| Compound | Symmetry | Functional | Cell length a [angstrom] | b [angstrom] | c-axis length [angstrom] | measured |
|---|---|---|---|---|---|---|
| BaTi4O9 | Pmmn | HSEsol | 3.749 | 14.431 | 6.250 | a = 3.794, b = 14.527, c = 6.293 Å (on the paper's own axes) |